With GGA-PBEsol, we obtain for La1 Ni3 in R-3m (-1% uniaxial strain parallel to [1-100]) (remark: doubtful) a N(E) within ~0.4 eV of E$_{F}$ of 0.817 states/eV per atom. Calculations on HfSi4CGe4 in R3m (at 5 GPa) with rev-vdW-DF2 yield a N(E) within ~0.2 eV of E$_{F}$ of 0.503 states/eV per atom. Calculations on Hf2 Mo1 O8 Ti1 in P2/m with SevenNet-l3i5 (machine-learned potential) (remark: without LO-TO splitting) yield a top zone-centre optical mode of 744 cm-1. With r²SCAN, we obtain for CuGaS2 in R-3m (-1.5% biaxial strain in the (0001) plane) a volume of 15.3 Å3/atom. In experiments on unstrained CuGaS2 (I-42d), the volume is 18.72 Å³/atom (diffraction). With r²SCAN, we obtain for S1 Se3 Ta1 W1 in P3m1 a N(E) within ~0.2 eV of E$_{F}$ of 0.426 states/eV per atom. With PET-MAD-S 1.6+D3(BJ) (machine-learned potential), we obtain for Bi1 Cs4 H12 Ta1 in P-3m1 a volume of 18.4 Å3/atom. Calculations on ZrGeO4 in Cmmm (on the lattice of TiGeO4) with GW (G₀W₀@PBEsol) yield a calculated band gap of 3.60 eV. With PBE+D3(BJ), we obtain for ordered MoS$_{0.5}$Se$_{1.5}$ in P-6m2 ((0001) plane strained biaxially by +1.5%) an electron band mass of 0.75 m_0. With GGA-PBE, we obtain for La2 Lu1 O6 Y1 in P3m1 (under an applied pressure of 6 GPa) a unit-cell parameter a of 3.762 Å, a unit cell dimension c of 11.62 Å, a crystal density of 7.439 g/cc, a mean nearest-neighbour distance of 2.310 Å, a distance from Lu to its farthest first-shell neighbor of 2.222 Å and a (V − V$_{0}$)/V$_{0}$ of -4.352 %. With SevenNet-0 (machine-learned potential), we obtain for NiAs-type TiS a volume of 14.9 Å3/atom. In the lab, TiS (P63/mmc) shows a volume of 15.18 Å³/atom (diffraction). Calculations on spinel MnCr$_{2}$S$_{4}$ in Fd-3m with r²SCAN (remark: not the ground state) yield a hole conductivity effective mass (directional harmonic mean) of 1.011 m_0 and a maximum atom-resolved spin moment of 4.154 Bohr magnetons. Experiment gives MnCr2S4 (Fd-3m) an ordered moment of 4.7 μB (for Mn, at 4.2 K, by neutron diffraction). Calculations on Al3 N1 P2 in P3m1 with GGA-PBEsol (remark: without LO-TO splitting) yield a top zone-centre optical mode of 667 cm-1. With r²SCAN, we obtain for ordered Hf$_{0.375}$Ti$_{0.625}$N in P2/m ((001) plane strained biaxially by +3%) (remark: doubtful) a strain energy of 29.06 meV atom⁻¹. With r²SCAN, we obtain for Mn1 Si2 in I4/mmm a N(E) within ~0.2 eV of E$_{F}$ of 0.205 states/eV per atom, an average Fermi velocity of 4.893 10⁵ m/s, a spin polarization near E$_{F}$ of 83.89 %, a maximum atom-resolved spin moment of 1.157 Bohr magnetons and an E − E(I4/mcm) of -144.3 meV atom⁻¹. With GGA-PBEsol, we obtain for Fe1 Si1 in Fm-3m (remark: not the ground state) a N(E) within ~0.2 eV of E$_{F}$ of 1.417 states/eV per atom, an average Fermi velocity of 2.590 10⁵ m/s, a spin polarization near E$_{F}$ of -61.35 %, a maximum atom-resolved spin moment of 1.241 Bohr magnetons and an E − E(P213) of 826.8 meV atom⁻¹. Calculations on Al1 As5 In5 Sb1 in Pm with revTPSS yield a calculated band gap of 0.00 eV. Calculations on Ba1 Hg1 O2 in R-3m with r²SCAN yield an elastic constant C$_{33}$ of 140.5 GPa and an elastic constant C$_{44}$ of 3.99 GPa. Calculations on Bi1 S1 Sc1 Te2 in R3m with MACE-MPA-0+D3(BJ) (machine-learned potential) yield a lowest optical-branch frequency at the BZ center (negative for an imaginary mode) of 41.76 cm-1. Calculations on a sheet of GeSnSe4 (+0.8% biaxial strain in its plane) with GGA-PBE yield an ionisation energy of 5.90 eV. With WC, we obtain for As2 Ga2 Mg1 in R-3m a lowest optical-branch frequency at the BZ center (negative for an imaginary mode) of 70.80 cm-1. With SevenNet-l3i5 (machine-learned potential), we obtain for Ba3 Hf1 O9 Ti2 in Amm2 an E$_{form}$ of -3.19 eV/atom. With SevenNet-l3i5 (machine-learned potential), we obtain for Cr6 Ir1 Pd1 in P-6m2 an E$_{form}$ of 0.02 eV/atom. With TPSS, we obtain for Cl1 O1 Pr1 in P4/nmm a net magnetic moment μ of 0.67 Bohr magnetons per atom. With rev-vdW-DF2, we obtain for Pb4 Se4 Sn1 Te1 in R3m (-2.25% (0001) biaxial strain, out-of-plane dimension fixed) a strain energy of 10.90 meV atom⁻¹ and a direction-averaged in-plane stress σ$_{ip}$ (positive for tension) of -2.682 GPa. With r²SCAN, we obtain for GeZn2O3 in P63mc an E$_{form}$ of -1.24 eV/atom. With GGA-PBEsol, we obtain for Al1 Lu1 Ni1 Re1 in F-43m a unit-cell parameter a of 6.271 Å, a crystal density of 12.04 g/cc, a mean nearest-neighbour distance of 2.715 Å, a smallest first-neighbour distance of aluminum of 2.715 Å and a distance from Al to its farthest first-shell neighbor of 2.715 Å. Calculations on Te1 Zn1 with DFT-LDA yield a G$_{Hill}$ of 26.21 GPa, a Young's modulus (Voigt–Reuss–Hill average) of 67.93 GPa, an elastic constant C$_{11}$ of 78.02 GPa, an elastic constant C$_{12}$ of 44.17 GPa and an elastic constant C$_{44}$ of 35.14 GPa. In the lab, it shows a shear modulus of 23.4 GPa, a Young's modulus of 61.1 GPa, a C11 of 71.5 GPa (cubic, single crystal, 298 K), a C12 of 40.8 GPa (zincblende, 298 K) and a C44 of 30.8 GPa (cubic). Calculations on MnFe2Ir4Ni5 in Pmmm with PET-OMat-S (machine-learned potential) yield a lowest optical-branch frequency at the BZ center (negative for an imaginary mode) of 77.48 cm-1. Calculations on TiO2 in P3221 with r²SCAN yield a calculated band gap of 3.75 eV. In the lab, TiO2 (phase not stated) shows a band gap of 2.9 eV. Calculations on Al2 Pt1 in I4/mmm (-3% (001) biaxial strain, out-of-plane dimension fixed) with PET-OMat-S (machine-learned potential) yield a lowest optical-branch frequency at the BZ center (negative for an imaginary mode) of 182.0 cm-1. Calculations on Au1 Cu2 I3 in P3m1 (+1.2% uniaxial strain parallel to [11-20]) with PBE+D4 yield a hole conductivity effective mass (directional harmonic mean) of 0.320 m_0, a strain energy of 0.352 meV atom⁻¹ and a tension-positive uniaxial stress of 0.333 GPa. Calculations on rocksalt NaBr in Fm-3m ((001) plane strained biaxially by -1.2%) with CHGNet 0.3.0 (machine-learned potential) yield a volume of 27.4 Å3/atom. As measured, unstrained NaBr (Fm-3m) has a volume of 26.65 Å³/atom (305 K, diffraction).